DFT results

Experiment gives BaSn2 (P-3m1) a volume of 34.65 Å³/atom (293 K, diffraction).
Q: What does r2SCAN give for BaSn2 (P-3m1)?
A: The mean atomic volume is 36.2 Å3/atom.

Task: estimate the r2SCAN result for Fe4AlGe (C2/m).
Answer: volume increase of the magnetic state relative to the nonmagnetic state 10.80 % and magnetic deformation proxy 2.27 %